crystal & space group & case & theory & remark & result & experimental value \\
\hline
RbCd$_4$P$_2$As & R$\bar{3}$m & - & PBEsol+D3(BJ) & - & Hill shear modulus 25.21 GPa; Hill Young's modulus E$_H$ 64.53 GPa; elastic stiffness c11 97.90 GPa; elastic stiffness c12 44.83 GPa; elastic stiffness c13 25.96 GPa; elastic stiffness c33 65.52 GPa & - \\
Pt-Sn compound Pt$_5$Sn & P$\bar{6}$2m & - & LDA & without LO-TO splitting & top zone-centre optical mode 187 cm⁻¹ & - \\
Sc-Pt-Al compound ScPtAl & P$\bar{6}$2m & lattice parameters set to ScPtGa values & BEEF-vdW & - & N(E) within ~0.2 eV of E$_F$ 0.687 states/eV per atom & - \\
C$_3$ClN & P2$_1$/m & - & r²SCAN+rVV10+SOC & - & formation energy per atom 0.63 eV per atom & - \\
Mn-Ru compound MnRu & Pmma & - & r²SCAN & - & cell volume per atom 12.0 Å^3/atom & - \\
Ta-Nb-Mo compound TaNbMo$_6$ & P4/mmm & under biaxial strain of +2% in the (100) plane & r²SCAN & without LO-TO splitting & top zone-centre optical mode 256 cm⁻¹ & - \\
InGa$_2$BP$_4$ & R3m & ε$_{biax}$ = +1% in the (0001) plane, all other strains zero & r²SCAN & - & elastic strain energy 2.432 meV atom⁻¹; avg. in-plane stress (+ = tension) 1.963 GPa & - \\
CdZrF6 & Fm-3m & at 16 GPa & HSE & - & computed minimum direct band gap 8.689 eV & - \\
Ca-Eu-Sn compound CaEuSn$_4$ & P2/m & - & HSE & - & computed bandgap energy 0.00 eV & - \\
Mg$_2$Si$_2$P$_3$Sb & C2 & - & PBEsol+D3 & - & computed bandgap energy 0.91 eV & - \\
2H-WSe$_2$ & P6$_3$/mmc & +3% [11$\bar{2}$0] uniaxial strain & r²SCAN+D3(BJ) & - & computed minimum direct band gap 1.452 eV & unstrained WSe2 (P63/mmc): smallest direct gap 1.62 eV (300 K, piezoreflectance) \\
magnesium cadmium mercury selenide (Mg$_2$CdHgSe$_4$) & Pm & - & HSE & - & minimum optical phonon frequency ω$_{min}$ at the Γ point (imaginary modes negative) 23.61 cm⁻¹ & - \\
Ti-Mo-Au compound Ti$_3$Mo$_3$Au$_2$ & R32 & - & PBEsol+DMFT & - & maximum dynamically screened moment of a d shell in the paramagnetic state 0.184 μ_B; largest instantaneous d-electron local moment 1.802 μ_B; quasiparticle mass enhancement 1.173 & - \\
Ta-W-Ru compound Ta$_4$WRu & P4/mmm & - & r²SCAN & - & ρ(300 K) 11.3 μΩ-cm & - \\
Y$_2$BiSbSe$_6$ & Pm & lattice parameters set to Y$_2$BiSbS$_6$ values & GGA-PBEsol & without LO-TO splitting & top zone-centre optical mode 234 cm⁻¹ & - \\
ZnSbP & I2$_1$2$_1$2$_1$ & - & r²SCAN & doubtful: the gap is so narrow that the bands may be crossed or inverted & computed minimum direct band gap 1.274 eV & - \\